DFT results

According to GGA-PBEsol, ScSe (P6₃/mmc) (at the lattice parameters of ScTe) has an intrinsic resistivity at 300 K of 93.3 uOhm cm.

At the r²SCAN level, Ti2InC (P63/mmc) shows an intrinsic resistivity at 300 K of 11.9 uOhm cm. Experiment gives it a resistivity of 20 μΩ cm (polycrystal, 295 K).

At the r²SCAN level, NbRuSi (F4̄3m) (remark: doubtful) shows an intrinsic resistivity at 300 K of 96.6 uOhm cm.

At the GGA-PBEsol level, HfZrCN (P4/mmm) shows an intrinsic resistivity at 300 K of 12.5 uOhm cm.